Relaxed structures from a DFT study of S on O's site in PbZrO3 (Pbam)

They can include metastable forms and reference structures, such as a clean host or a free molecule. Learned potentials proposed many of the starting structures, and made any amorphous part.

A periodic cell (47 O, 16 Pb, 1 S and 16 Zr atoms, charge -2), relaxed in DD-RSH-CAM:
80
Lattice="-5.9157 0 8.2202 5.9157 0 8.2202 0 11.8259 0" pbc="T T T"
O 0.269 2.761 1.876
O -0.407 9.179 1.856
S 0.047 6.042 2.034
O 0 0.018 2.394
Pb -1.821 4.46 3.925
Pb 1.726 7.405 3.979
Pb 1.085 1.397 4.113
O -1.265 1.777 4.121
O 1.691 4.093 4.109
O -1.231 7.694 4.139
O 1.228 10.025 4.123
Pb -1.21 10.241 4.055
O -0.009 11.816 5.824
O -2.918 5.911 5.877
O 2.96 5.906 5.888
O -3.006 0.031 6.059
O 2.925 0.018 6.054
O 0.021 5.872 6.122
Zr -1.417 7.34 6.104
O -3.053 8.831 6.101
Zr -1.534 1.426 6.157
Zr 4.356 1.468 6.167
O 3.197 3.128 6.22
Zr 1.43 4.402 6.166
Zr -4.383 10.386 6.213
Zr 1.505 10.387 6.163
O 0.209 2.778 6.363
O -2.733 3.074 6.364
O 2.821 8.822 6.351
O -0.08 8.907 6.546
Pb 1.708 7.463 7.92
Pb -4.786 1.5 8.145
Pb -1.685 4.36 8.063
O -1.131 1.178 8.214
O 4.679 1.353 8.224
Pb 1.178 1.522 8.232
O 1.755 4.541 8.217
O -3.995 4.708 8.201
O -1.796 7.122 8.24
O 4.065 7.089 8.151
Pb -1.133 10.176 8.245
Pb 4.6 10.287 8.179
O -4.628 10.614 8.238
O 1.092 10.799 8.213
Pb 4.213 4.655 8.259
Pb -4.164 7.304 8.281
O 2.8 9.038 9.35
O -2.69 2.956 9.932
O 0.247 2.762 10.129
O -0.168 8.959 10.066
O -3.288 8.639 10.153
Zr -1.487 1.356 10.279
Zr 4.376 1.479 10.285
O 3.204 3.134 10.256
Zr -4.214 4.192 10.287
Zr 1.412 4.459 10.258
O 0.014 5.9 10.337
Zr -1.41 7.288 10.291
Zr 4.031 7.688 10.324
Zr -4.433 10.365 10.268
Zr 1.543 10.357 10.29
O -2.97 11.79 10.449
O 2.964 11.819 10.42
O 2.949 5.907 10.51
O -2.84 5.794 10.634
O -0.003 11.78 10.596
O -1.274 1.76 12.328
O 1.625 4.134 12.338
O -1.616 7.682 12.33
Pb 1.113 1.609 12.362
Pb 1.67 7.721 12.387
O 1.155 10.084 12.368
Pb -1.143 10.347 12.385
Pb -1.768 4.454 12.573
O -0.04 0.001 14.152
Zr 1.479 4.475 14.367
Zr -1.374 7.385 14.356
O 0.279 2.772 14.517
O -0.128 5.724 14.484
O -0.216 9.037 14.654

A periodic cell (47 O, 16 Pb, 1 S and 16 Zr atoms, charge +1, atomic moments summing to 0.8 μB), relaxed in DD-RSH-CAM:
80
Lattice="-5.9157 0 8.2202 5.9157 0 8.2202 0 11.8259 0" pbc="T T T"
O 0.365 2.696 1.876
O -0.25 9.046 1.864
O -0.011 11.821 2.427
S -0.2 5.704 2.657
Pb 1.177 1.416 4.077
O -1.311 1.83 4.104
O 1.85 3.952 4.129
Pb -1.971 4.204 4.109
Pb 1.864 7.416 4.085
O -1.843 7.874 4.126
O 1.347 10.057 4.115
Pb -1.133 10.396 4.137
O 0 0.004 5.793
O -2.956 5.906 5.809
O 2.97 5.911 5.844
Zr 1.455 4.431 6.125
O 0.003 5.904 6.074
Zr -1.437 7.377 6.116
Zr -4.356 10.369 6.148
O -2.925 11.816 6.057
O 2.961 11.824 6.102
Zr -1.498 1.429 6.175
Zr 4.376 1.454 6.153
Zr 1.542 10.37 6.167
O -2.706 3.136 6.265
O 0.221 2.813 6.382
O 3.229 3.131 6.401
O -3.207 8.698 6.448
O 2.752 8.716 6.381
O -0.215 9.014 6.358
Pb -1.653 4.439 8.053
Pb 1.704 7.431 8.118
Pb 4.734 10.339 8.144
O -1.128 1.187 8.207
O 4.787 1.196 8.222
Pb -4.721 1.442 8.151
Pb 1.198 1.587 8.222
O -4.104 4.694 8.216
O 1.775 4.698 8.206
O -1.78 7.104 8.198
O 4.13 7.11 8.228
Pb -4.123 7.456 8.248
Pb -1.186 10.226 8.209
O -4.769 10.644 8.215
O 1.116 10.652 8.206
Pb 4.151 4.426 8.257
O 2.696 8.866 9.893
O -2.557 3.109 9.961
O 0.27 2.777 10.101
O -3.207 8.696 10.082
O -0.237 9.032 10.077
O 3.236 3.164 10.151
Zr 1.388 4.51 10.242
O -3.003 0.02 10.342
Zr -1.5 1.392 10.264
Zr 4.416 1.447 10.26
Zr -4.185 4.197 10.251
O -0.069 5.889 10.326
Zr -1.436 7.366 10.276
Zr 4.206 7.641 10.262
Zr -4.402 10.358 10.283
Zr 1.495 10.448 10.265
O 2.97 0.025 10.368
O -0.007 0.009 10.634
O -2.987 5.917 10.626
O 2.744 6.093 10.564
Pb 1.093 1.546 12.323
O -1.355 1.781 12.327
O 1.645 4.144 12.323
O -1.619 7.689 12.337
O 1.344 10.046 12.324
Pb 1.744 7.33 12.44
Pb -1.087 10.262 12.375
Pb -1.747 4.429 12.47
O 0.008 0 14.07
O 0 5.908 14.303
Zr 1.408 4.45 14.43
Zr -1.427 7.383 14.408
O 0.23 2.794 14.543
O -0.221 9.04 14.551

A periodic cell (48 O, 16 Pb and 16 Zr atoms), relaxed in HSE06:
80
Lattice="-5.9157 0 8.2202 5.9157 0 8.2202 0 11.8259 0" pbc="T T T"
O 0.181 2.835 1.807
O -0.194 9 1.837
Zr 1.429 4.441 2.062
Zr -1.398 7.356 2.055
O 0.022 5.913 2.21
O 0.024 0.007 2.418
Pb 1.136 1.431 4.124
O -1.317 1.807 4.113
O 1.651 4.092 4.11
Pb -1.833 4.439 4.088
Pb 1.831 7.36 4.09
O -1.635 7.712 4.105
O 1.337 10.012 4.112
Pb -1.114 10.321 4.139
O 0.022 0.004 5.804
O -2.92 5.881 5.834
O 2.968 5.906 5.808
O 0.025 5.92 6.009
O -2.931 11.795 6.02
O 2.958 11.822 6.027
Zr -1.54 1.448 6.159
Zr 4.384 1.436 6.158
Zr 1.414 4.445 6.163
Zr -1.411 7.358 6.154
Zr 1.557 10.348 6.158
Zr -4.376 10.36 6.154
O 0.181 2.824 6.409
O -2.787 3.052 6.42
O 3.169 3.092 6.364
O -3.14 8.726 6.376
O 2.788 8.732 6.393
O -0.198 9.014 6.354
O -1.174 1.142 8.22
O 4.724 1.174 8.217
Pb -4.739 1.585 8.201
Pb 1.177 1.558 8.221
Pb -1.792 4.339 8.203
Pb 4.146 4.324 8.22
O -4.143 4.743 8.222
O 1.778 4.72 8.217
O -1.746 7.128 8.222
O 4.149 7.095 8.227
Pb 1.797 7.448 8.214
Pb -4.127 7.484 8.213
Pb -1.179 10.251 8.205
Pb 4.763 10.254 8.217
O -4.71 10.617 8.22
O 1.185 10.606 8.221
O 0.185 2.825 10.035
O -2.78 3.064 10.014
O 3.145 3.074 10.043
O -3.152 8.72 10.073
O 2.742 8.695 10.09
O -0.22 9.027 10.113
Zr -1.535 1.457 10.276
Zr 4.385 1.451 10.28
Zr 1.422 4.446 10.279
Zr -1.413 7.353 10.278
Zr -4.364 10.361 10.278
Zr 1.556 10.368 10.269
O 0.032 5.932 10.409
O -2.925 11.798 10.441
O 2.977 11.81 10.412
O 0.031 0.008 10.641
O -2.941 5.903 10.638
O 2.983 5.888 10.623
Pb -1.128 10.313 12.242
Pb 1.134 1.456 12.336
O -1.309 1.809 12.328
O 1.653 4.09 12.331
Pb 1.845 7.444 12.271
O -1.625 7.729 12.336
O 1.332 9.992 12.328
Pb -1.826 4.409 12.393
O 0.028 0.011 14.038
O -0.003 5.903 14.247
Zr 1.423 4.465 14.377
Zr -1.404 7.371 14.379
O 0.182 2.837 14.62
O -0.174 8.99 14.628

A periodic cell (48 O, 16 Pb and 16 Zr atoms), relaxed in DD-RSH-CAM with forces of up to 0.10 eV/Å left:
80
Lattice="-5.9157 0 8.2202 5.9157 0 8.2202 0 11.8259 0" pbc="T T T"
O -0.185 9.044 1.81
O 0.194 2.803 1.878
Zr 1.418 4.482 2.066
O 0.024 5.915 2.149
Zr -1.466 7.414 2.083
O 0.002 0 2.388
Pb 1.104 1.493 4
O -1.309 1.773 4.107
O 1.657 4.14 4.104
Pb -1.802 4.529 4.109
O -1.335 7.657 4.114
O 1.231 10.043 4.106
Pb -1.091 10.37 4.068
Pb 1.371 7.43 4.418
O 3.046 5.896 5.779
O 0.012 11.825 5.841
O 2.984 0.006 5.996
O -2.766 5.727 5.963
O 0.149 6.033 5.973
O -2.958 11.818 5.99
O 2.822 8.758 6.122
Zr -1.534 1.444 6.151
Zr 4.345 1.506 6.186
Zr 1.44 4.446 6.18
Zr -1.499 7.402 6.186
Zr 4.37 7.426 6.169
Zr -4.35 10.38 6.155
Zr 1.553 10.404 6.168
O 3.134 3.105 6.294
O -3.16 8.687 6.327
O 0.13 2.919 6.402
O -2.842 2.984 6.407
O -0.083 8.924 6.398
Pb -4.601 7.422 7.919
O -1.161 1.183 8.214
O 4.746 1.191 8.211
Pb 1.144 1.603 8.205
Pb -1.843 4.391 8.152
O -4.179 4.705 8.22
O 1.751 4.706 8.221
O -1.551 7.1 8.227
O 4.359 7.115 8.21
Pb 4.807 10.292 8.241
O -4.667 10.643 8.218
O 1.275 10.625 8.216
Pb -4.738 1.575 8.266
Pb -1.095 10.252 8.287
Pb 4.106 4.563 8.43
Pb 1.338 7.43 8.524
O -0.053 8.87 9.9
O -2.84 2.989 10.042
O 3.078 3.005 10.046
O 0.192 2.792 10.063
O 2.752 8.674 10.141
O -2.981 8.856 10.183
Zr -1.55 1.463 10.267
Zr 4.349 1.459 10.274
Zr 1.425 4.41 10.287
O 0.224 6.079 10.331
Zr -1.581 7.387 10.265
Zr -4.338 10.343 10.278
Zr 1.561 10.375 10.296
O 3.132 5.733 10.44
O 2.971 11.801 10.431
O -2.981 0.016 10.453
O -0.09 11.658 10.537
O -2.849 5.813 10.597
O -1.266 1.736 12.321
O 1.661 4.163 12.332
Pb 1.212 7.462 12.288
O -1.149 7.66 12.318
O 1.223 9.939 12.336
Pb -1.192 10.485 12.327
Pb -1.903 4.456 12.365
Pb 1.102 1.557 12.483
O 0.001 11.792 14.033
O 0.222 6.091 14.345
Zr 1.449 4.44 14.385
O 0.226 2.785 14.505
O -0.078 8.906 14.752

A periodic cell (47 O, 16 Pb, 1 S and 16 Zr atoms, charge +2), relaxed in HSE06 with forces of up to 0.11 eV/Å left:
80
Lattice="-5.9157 0 8.2202 5.9157 0 8.2202 0 11.8259 0" pbc="T T T"
O 0.32 2.587 1.863
O -0.223 9.043 1.872
S 0.173 5.91 2.455
O -0.021 11.763 2.457
Pb 1.173 1.341 4.118
O -1.304 1.776 4.107
O 1.868 4.001 4.093
Pb -1.879 4.286 4.112
O -1.795 7.761 4.134
O 1.367 10.047 4.118
Pb -1.158 10.409 4.069
Pb 1.784 7.617 4.333
O -0.024 11.78 5.803
O -2.981 5.913 5.891
O 2.975 0.006 5.996
O 2.9 5.966 6.008
Zr 1.455 4.443 6.098
O -0.037 5.871 6.093
Zr -4.344 10.362 6.131
O -2.937 11.824 6.124
Zr -1.501 1.47 6.158
Zr 4.397 1.459 6.182
Zr -1.443 7.372 6.157
Zr 1.537 10.422 6.202
O 0.209 2.82 6.35
O -2.729 3.093 6.267
O 3.239 3.134 6.345
O 2.76 8.762 6.337
O -3.171 8.706 6.368
O -0.143 8.939 6.424
Pb -4.689 1.363 8.045
Pb -1.594 4.463 8.012
Pb 1.729 7.435 8.045
Pb -1.194 10.362 8.129
O 4.768 1.139 8.209
O -1.112 1.176 8.219
Pb 1.271 1.695 8.226
O -4.075 4.544 8.225
O 1.714 4.55 8.21
O 4.167 7.234 8.199
Pb 4.735 10.268 8.155
O -4.753 10.647 8.202
O 1.153 10.729 8.218
Pb 4.09 4.471 8.329
O -1.848 7.015 8.258
Pb -4.182 7.432 8.265
O 2.675 8.821 9.939
O -3.116 8.763 10.021
O -0.16 9.003 10.01
O 0.336 2.743 10.139
O 3.231 3.099 10.121
O -2.433 3.206 10.078
Zr -4.242 3.989 10.211
Zr -1.359 7.527 10.25
O -3.024 0.089 10.348
Zr -1.467 1.397 10.258
Zr 4.406 1.434 10.264
Zr 1.38 4.531 10.277
O -0.139 5.863 10.315
Zr 4.226 7.633 10.259
Zr -4.371 10.363 10.269
Zr 1.502 10.452 10.279
O 2.962 0.008 10.42
O 3.018 5.891 10.452
O -4.09 6.141 10.453
O -0.042 11.792 10.69
Pb 1.181 1.62 12.281
O -1.316 1.834 12.332
O 1.621 4.156 12.319
O -1.73 7.566 12.278
O 1.349 9.997 12.326
Pb -1.678 4.221 12.543
Pb -1.128 10.377 12.476
Pb 1.759 7.435 12.566
O 0.002 11.805 14.07
O 0.012 5.895 14.296
Zr 1.443 4.429 14.428
Zr -1.404 7.334 14.38
O 0.216 2.788 14.506
O -0.197 9.004 14.485

A periodic cell (47 O, 16 Pb, 1 S and 16 Zr atoms, charge +5, atomic moments summing to 0.8 μB), relaxed in r2SCAN with forces of up to 0.23 eV/Å left:
80
Lattice="-5.9157 0 8.2202 5.9157 0 8.2202 0 11.8259 0" pbc="T T T"
O 0.012 2.897 1.848
O -0.191 9 1.847
Zr 1.405 10.461 2.101
O 0.066 0.079 2.447
O 1.584 4.31 4.041
O -1.386 1.837 4.134
Pb -1.792 4.406 4.078
O -1.468 7.448 4.093
O 1.34 10.015 4.122
Pb -1.202 10.336 4.246
Pb 1.09 1.432 4.263
Pb 1.391 7.572 4.794
O -0.049 11.803 5.771
O 2.859 0.087 5.993
O 2.885 5.977 5.988
O -2.979 11.808 6.025
Zr 1.408 4.406 6.137
O -2.931 5.847 6.126
Zr 4.354 1.427 6.17
Zr -1.583 1.466 6.178
O 3.157 3.15 6.2
O 0.017 5.928 6.213
Zr -1.492 7.376 6.226
O -3.147 8.713 6.151
O -0.118 8.943 6.239
Zr 1.532 10.428 6.225
O 2.802 8.78 6.335
O 0.141 2.817 6.388
O -2.839 3.06 6.49
Pb -4.496 7.276 7.576
Pb -1.721 4.508 7.993
Pb -4.777 1.373 8.09
Pb 4.709 10.217 8.142
O -1.154 1.055 8.221
O 4.7 1.117 8.214
O 1.758 4.666 8.21
O 4.316 7.13 8.231
Pb 1.712 7.158 8.191
Pb -1.303 10.362 8.198
O -4.751 10.667 8.207
O 1.113 10.675 8.237
Pb 1.2 1.562 8.252
Pb 4.162 4.412 8.332
O -4.357 4.761 8.286
O -1.678 7.224 8.278
O -2.781 2.981 10.025
O 3.04 2.963 10.038
O 0.136 2.849 10.063
O -0.35 9.159 10.101
Zr -4.364 4.057 10.21
O -3.368 8.482 10.191
O 2.614 8.6 10.184
Zr -1.5 1.365 10.272
Zr 4.328 1.418 10.291
Zr 1.462 4.358 10.281
O 0.307 6.094 10.328
S -4.218 7.194 10.32
Zr -1.194 7.387 10.262
Zr 4.277 7.549 10.265
Zr 1.487 10.409 10.277
O -2.788 11.568 10.328
O 3.322 5.676 10.383
O -3.144 6.077 10.44
O 3 11.711 10.473
O 0.071 0.051 10.7
Pb 1.16 1.461 12.341
O -1.373 1.84 12.312
O 1.734 4.196 12.341
Pb 1.688 7.503 12.328
O -1.507 7.668 12.276
O 1.233 9.912 12.314
Pb -1.264 10.274 12.274
Pb -1.771 4.205 12.533
O -0.016 0.005 14.041
O 0.076 5.97 14.255
Zr -1.489 7.349 14.306
Zr 1.489 10.383 14.335
Zr 1.401 4.359 14.395
O 0.129 2.809 14.514
O -0.136 8.932 14.64

A periodic cell (47 O, 16 Pb, 1 S and 16 Zr atoms, charge +2), relaxed in DD-RSH-CAM with forces of up to 0.11 eV/Å left:
80
Lattice="-5.9157 0 8.2202 5.9157 0 8.2202 0 11.8259 0" pbc="T T T"
O 0.314 2.58 1.919
O -0.242 9.069 1.888
S 0.182 5.914 2.441
O 0 11.787 2.461
Pb -1.12 10.407 4.042
Pb 1.15 1.359 4.13
O -1.327 1.772 4.119
O 1.86 3.982 4.109
Pb -1.887 4.262 4.091
O -1.817 7.698 4.129
O 1.381 10.06 4.108
Pb 1.806 7.634 4.303
O -0.01 11.798 5.804
O -2.981 5.905 5.946
O 2.908 5.937 6.037
O 2.978 11.82 6.022
Zr 1.445 4.448 6.109
O -0.016 5.887 6.113
Zr -4.341 10.379 6.132
O -2.937 0.002 6.181
Zr 4.393 1.443 6.188
Zr -1.504 1.463 6.166
Zr -1.434 7.362 6.151
Zr 1.538 10.425 6.189
O -2.714 3.116 6.266
O 3.252 3.136 6.334
O -3.206 8.685 6.317
O 2.735 8.731 6.286
O 0.213 2.803 6.366
O -0.166 8.938 6.382
Pb -4.712 1.363 8.038
Pb -1.649 4.453 7.989
Pb 1.752 7.452 8.022
Pb -1.167 10.348 8.125
O -1.103 1.186 8.221
O 4.785 1.181 8.214
O -4.108 4.517 8.225
O 1.722 4.515 8.214
O 4.156 7.294 8.19
Pb 4.747 10.243 8.151
O -4.774 10.63 8.203
O 1.143 10.655 8.207
Pb 1.236 1.732 8.251
Pb 4.076 4.455 8.33
O -1.825 7.086 8.255
Pb -4.148 7.426 8.263
O 2.689 8.85 9.974
O 3.251 3.123 10.135
O -2.464 3.162 10.077
O -3.146 8.712 10.063
O -0.19 9.059 10.068
O 0.322 2.768 10.168
Zr -4.25 3.974 10.218
O -2.98 0.03 10.298
Zr -1.474 1.381 10.255
Zr 4.408 1.438 10.266
Zr 1.374 4.556 10.279
O -0.105 5.904 10.274
Zr -1.339 7.54 10.257
Zr 4.217 7.634 10.256
Zr -4.363 10.36 10.262
Zr 1.513 10.472 10.277
O 2.987 0.005 10.402
O 3.008 5.902 10.412
O -4.096 6.107 10.443
O -0.006 0.006 10.665
Pb 1.155 1.641 12.268
O -1.349 1.785 12.336
O 1.642 4.161 12.318
O -1.722 7.506 12.276
O 1.373 10.054 12.33
Pb -1.088 10.388 12.472
Pb -1.714 4.179 12.56
Pb 1.783 7.463 12.598
O 0.008 11.817 14.077
O 0.018 5.907 14.317
Zr 1.427 4.433 14.424
Zr -1.401 7.324 14.369
O 0.225 2.773 14.475
O -0.223 9.033 14.453

A periodic cell (47 O, 16 Pb, 1 S and 16 Zr atoms, charge +5, atomic moments summing to 0.8 μB), relaxed in r2SCAN with forces of up to 0.13 eV/Å left:
80
Lattice="-5.9157 0 8.2202 5.9157 0 8.2202 0 11.8259 0" pbc="T T T"
O -0.199 9.012 1.845
O 0.046 2.867 1.87
Zr 1.399 10.467 2.094
O 0.035 0.049 2.468
O 1.621 4.31 4.049
O -1.397 1.836 4.134
Pb -1.789 4.362 4.071
O -1.516 7.491 4.093
O 1.339 10.013 4.126
Pb -1.196 10.333 4.205
Pb 1.109 1.436 4.281
Pb 1.426 7.588 4.782
O -0.069 11.787 5.765
O -3.012 0.017 6.043
O 2.824 0.124 5.998
Zr 1.417 4.399 6.134
O -2.967 5.881 6.132
O 2.838 6.02 6.055
Zr 4.361 1.424 6.171
Zr -1.575 1.465 6.184
O 3.195 3.171 6.215
O -0.024 5.886 6.189
Zr -1.482 7.376 6.213
O -3.144 8.731 6.17
Zr 1.529 10.429 6.225
O 2.811 8.804 6.336
O -0.102 8.927 6.265
O 0.179 2.783 6.355
O -2.791 3.092 6.453
Pb -4.47 7.279 7.561
Pb -1.722 4.531 7.991
Pb -4.765 1.381 8.084
Pb 4.713 10.195 8.122
O -1.142 1.075 8.223
O 4.71 1.135 8.216
Pb 1.225 1.576 8.247
O 1.743 4.63 8.213
Pb 1.747 7.162 8.17
O 4.285 7.163 8.225
Pb -1.28 10.322 8.184
O -4.756 10.675 8.207
O 1.111 10.69 8.238
Pb 4.159 4.395 8.323
O -4.328 4.716 8.277
O -1.684 7.231 8.273
O 0.186 2.799 10.112
O -2.735 3.012 10.071
O 3.077 2.986 10.054
O -0.339 9.134 10.11
Zr -4.347 4.059 10.218
O -3.39 8.491 10.166
O 2.626 8.631 10.188
Zr -1.494 1.362 10.261
Zr 4.341 1.417 10.286
Zr 1.46 4.375 10.284
O 0.238 6.039 10.348
S -4.25 7.213 10.304
Zr -1.209 7.372 10.263
Zr 4.275 7.556 10.258
Zr 1.483 10.411 10.275
O 3.259 5.714 10.383
O -3.181 6.096 10.413
O -2.822 11.607 10.352
O 2.964 11.751 10.47
O 0.038 0.02 10.717
Pb 1.177 1.487 12.3
O -1.37 1.841 12.318
O 1.739 4.156 12.344
Pb 1.73 7.51 12.329
O -1.587 7.645 12.274
O 1.25 9.912 12.315
Pb -1.257 10.299 12.27
Pb -1.746 4.184 12.501
O -0.055 11.789 14.056
O 0.052 5.937 14.28
Zr -1.478 7.341 14.295
Zr 1.49 10.386 14.333
Zr 1.408 4.352 14.393
O 0.167 2.769 14.512
O -0.119 8.898 14.64

A periodic cell (47 O, 16 Pb, 1 S and 16 Zr atoms, charge +1, atomic moments summing to 0.8 μB), relaxed in r2SCAN with forces of up to 0.12 eV/Å left:
80
Lattice="-5.9157 0 8.2202 5.9157 0 8.2202 0 11.8259 0" pbc="T T T"
O 0.333 2.709 1.834
O -0.294 9.067 1.841
O -0.02 11.823 2.442
S -0.073 5.829 2.529
Pb -1.904 4.403 4.045
Pb 1.206 1.395 4.098
O -1.32 1.889 4.11
O 1.831 3.921 4.116
Pb 1.831 7.429 4.1
O -1.825 7.901 4.123
O 1.318 10.023 4.113
Pb -1.2 10.431 4.109
O -0.003 0.013 5.769
O -2.928 5.868 5.751
O 2.981 5.911 5.793
O 0.009 5.919 6.007
O -2.939 11.813 6.037
O 2.951 0.006 6.053
Zr 4.377 1.478 6.141
Zr 1.458 4.427 6.108
Zr -1.452 7.399 6.113
Zr -4.382 10.354 6.145
Zr -1.511 1.463 6.171
Zr 1.515 10.372 6.167
O 0.183 2.846 6.419
O -2.765 3.083 6.397
O 3.174 3.106 6.436
O -3.211 8.682 6.443
O 2.762 8.747 6.401
O -0.191 8.992 6.403
Pb -4.678 1.429 8.135
Pb -1.599 4.434 8.067
Pb 1.609 7.405 8.081
Pb 4.684 10.393 8.143
O -1.118 1.085 8.209
O 4.757 1.155 8.216
Pb 1.26 1.543 8.184
Pb 4.201 4.45 8.227
O -4.069 4.78 8.226
O 1.788 4.765 8.196
O -1.804 7.065 8.196
O 4.064 7.058 8.231
Pb -1.258 10.287 8.196
O -4.759 10.684 8.22
O 1.112 10.744 8.21
Pb -4.198 7.401 8.25
O -2.572 3.058 9.873
O 2.584 8.78 9.889
O 0.275 2.764 10.053
O 3.237 3.185 10.099
O -3.222 8.677 10.088
O -0.273 9.061 10.056
Zr 1.411 4.465 10.236
Zr -1.472 1.392 10.266
Zr 4.42 1.487 10.262
Zr -4.179 4.178 10.251
Zr -1.435 7.373 10.262
Zr 4.181 7.64 10.259
Zr -4.417 10.35 10.278
Zr 1.474 10.444 10.265
O 2.96 0.033 10.396
O -0.025 5.902 10.353
O -2.973 11.818 10.386
O -0.003 0 10.71
O -2.91 5.867 10.69
O 2.847 5.986 10.693
Pb 1.163 1.532 12.348
O -1.34 1.857 12.32
O 1.616 4.078 12.331
O -1.568 7.733 12.34
O 1.336 9.976 12.323
Pb -1.164 10.278 12.348
Pb -1.677 4.491 12.428
Pb 1.659 7.356 12.43
O 0.005 0.004 14.054
O 0.028 5.935 14.304
Zr 1.434 4.429 14.431
Zr -1.434 7.401 14.422
O 0.197 2.819 14.586
O -0.207 9.028 14.599
